Computed values

Experimentally, unstrained FeCo2Si (Heusler L2_1, Fm-3m) has a saturation moment per atom of 1.5 μB (low temperature magnetometry). According to rSCAN, L21 FeCo2Si (biaxially strained by +1.5% in the (001) plane) has a total magnetic moment per atom of 1.5 μB per atom.

According to DFT-HSE06, Pt5PdCo2 [I4/mmm] has a total magnetic moment per atom of 0.9 μB per atom.